DFT results

compound & space group & case & experimental value & functional & cell length a [Å] & calculated density [g/cm³] & ⟨d_NN⟩ [Å] & distance from sulfur to the closest atom in its first coordination shell [Å] & distance from S to its farthest first-shell neighbor [Å] & mean ε_trans [%] \\
\hline
rock-salt CdS & Fm-3m & +0.5% uniaxial strain parallel to [111] & unstrained CdS (Fm-3m): a = 5.464 Å (powder); unstrained CdS (hexagonal, P63mc): density = 4.82 g/cm³ (298 K) & DFT-r2SCAN & 5.463 & 5.885 & 2.732 & 2.732 & 2.732 & -0.153 \\